Computed values

PBE0@PBE run on Bi3SbS2Te4 (space group Cm), neutral Te vacancy (next to 6 Bi), 30-atom cell finished: theoretical widest gap near the Fermi level = 1.159 eV, theoretical gap between filled and empty levels = 1.159 eV
LAK run on CoRh₂O₄ (cobalt rhodite) (space group I4₁/amd), Sb at the Co position, 1/4 substitution (remark: doubtful: the moment doesn't fit the electron count, so bands are partly filled on this k-mesh) finished: theoretical widest gap near the Fermi level = 0.649 eV, theoretical gap between filled and empty levels = 0.000 eV
HSE06@PBE run on W₂Mo₂S₇Se (space group Pm), neutral Se on the S site (site 6 of 7), simulation box of 24 atoms finished: theoretical widest gap near the Fermi level = 1.275 eV, theoretical gap between filled and empty levels = 1.275 eV
revTPSS run on Mg2SeTe (space group Pmn21), neutral Se-on-Te antisite, 32-atom cell finished: theoretical widest gap near the Fermi level = 2.280 eV, theoretical gap between filled and empty levels = 2.280 eV
DFT-PBE run on Hf3ZrO8 (space group Pmm2) finished: theoretical widest gap near the Fermi level = 4.484 eV, theoretical gap between filled and empty levels = 4.484 eV
DFT-HSE06 run on 2H-WSe2 (space group P63/mmc), V substituting for W, under -0.5% of biaxial strain in the (0001) plane, 12.5% V (remark: doubtful) finished: theoretical widest gap near the Fermi level = 0.778 eV, net spin moment of the cell = 0.500 μB, largest spin moment on one atom = 0.656 μB; vs experiment: undoped WSe2 (layer-type, P63/mmc): band gap 1.2 eV
PBE0 run on Al₅P₂As₃ (space group R3m), neutral Al vacancy (site 3 of 5), simulation box of 70 atoms finished: theoretical widest gap near the Fermi level = 1.496 eV, theoretical gap between filled and empty levels = 1.363 eV, net spin moment of the cell = 3 μB, largest spin moment on one atom = 0.289 μB
DFT-PBEsol run on Ga₆Te₃SeS₂, freestanding sheet finished: theoretical widest gap near the Fermi level = 1.026 eV, theoretical gap between filled and empty levels = 1.026 eV
DFT-PBE run on MnCoF4 (space group Cmm2) finished: theoretical widest gap near the Fermi level = 0.809 eV
HSE06+D3(BJ) run on InAl₅N₆ (space group P3m1), Ge at the Al position (site 1 of 5), 6.67% Ge-doped (remark: doubtful: the moment doesn't fit the electron count, so bands are partly filled on this k-mesh) finished: theoretical widest gap near the Fermi level = 1.109 eV, theoretical gap between filled and empty levels = 0.000 eV, net spin moment of the cell = 0.556 μB, largest spin moment on one atom = 0.044 μB
DFT-r2SCAN run on Hf₂SnGeO₈ (space group Cmmm), neutral H in an interstitial position, simulation box of 24 atoms finished: theoretical widest gap near the Fermi level = 2.822 eV, theoretical gap between filled and empty levels = 0.000 eV
MS2 run on Ga₂AlSbAs₂ (space group Cm), Ge at the As position (next to 1 Al and 3 Ga), 25% Ge-doped finished: theoretical widest gap near the Fermi level = 0.802 eV, theoretical gap between filled and empty levels = 0.000 eV
DFT-PBEsol run on Al₂O₃ (aluminum oxide) (space group R3̄) finished: theoretical widest gap near the Fermi level = 5.827 eV, theoretical gap between filled and empty levels = 5.827 eV; vs experiment: Al2O3 (phase not stated): band gap 8.86 eV
DFT-HSE06 run on 2H-MoSe2 (space group P63/mmc) finished: theoretical widest gap near the Fermi level = 1.227 eV, theoretical gap between filled and empty levels = 1.227 eV; vs experiment: band gap 1.1 eV (n-type)
HSE06@PBE run on AlB₃N₄ (space group Pm), neutral N vacancy (site 1 of 4), simulation box of 32 atoms finished: theoretical widest gap near the Fermi level = 2.180 eV, theoretical gap between filled and empty levels = 1.106 eV, net spin moment of the cell = 1 μB, largest spin moment on one atom = 0.053 μB
DFT-PBEsol run on wurtzite zinc(II) oxide (space group P6₃mc) finished: theoretical widest gap near the Fermi level = 0.620 eV, theoretical gap between filled and empty levels = 0.620 eV; vs experiment: band gap 3.3 eV (hexagonal)
HSE06@PBE run on Ge₃Si₃N₈ (space group Pm) finished: theoretical widest gap near the Fermi level = 4.537 eV, theoretical gap between filled and empty levels = 4.537 eV
HSE06@PBE run on MgZn3O4 (space group P3m1), neutral O vacancy (site 2 of 4), 32-atom cell finished: theoretical widest gap near the Fermi level = 1.686 eV, theoretical gap between filled and empty levels = 1.686 eV; vs experiment: Mg0.25Zn0.75O (alloy, wurtzite, P63mc): band gap 3.8 eV (film, 300 K, optical absorption)
LDA+U run on hexagonal BTO, neutral native Ti interstitial, simulation box of 30 atoms finished: theoretical widest gap near the Fermi level = 1.378 eV, theoretical gap between filled and empty levels = 0.000 eV; vs experiment: undoped BaTiO3 (P4mm): band gap 3.4 eV (bulk)
DFT-r2SCAN run on Cd3S2Se (space group P3m1), Ga substituting for Cd (next to 3 S and 1 Se), 8.33% Ga finished: theoretical widest gap near the Fermi level = 0.925 eV, theoretical gap between filled and empty levels = 0.000 eV
HSE06@PBE run on sinoite (disilicon dinitride oxide), Cl at the O position, 1/6 substitution finished: theoretical widest gap near the Fermi level = 4.411 eV, theoretical gap between filled and empty levels = 1.121 eV, net spin moment of the cell = 1 μB, largest spin moment on one atom = 0.167 μB
PBE0@PBE run on paratellurite (tellurium dioxide) finished: theoretical widest gap near the Fermi level = 4.945 eV, theoretical gap between filled and empty levels = 4.945 eV; vs experiment: optical gap 3.75 eV (α)
HSE06@PBE run on hexagonal InGaO₃, neutral In on the Ga site, simulation box of 30 atoms finished: theoretical widest gap near the Fermi level = 3.209 eV, theoretical gap between filled and empty levels = 3.209 eV; vs experiment: undoped InGaO3 (β-Ga2O3 type, C2/m): band gap 3.3 eV (approximate)
DFT-PBEsol run on HfZrTiGeO₈ (space group I4̄), neutral O vacancy (next to 1 Ge), simulation box of 24 atoms finished: theoretical widest gap near the Fermi level = 2.065 eV, theoretical gap between filled and empty levels = 2.065 eV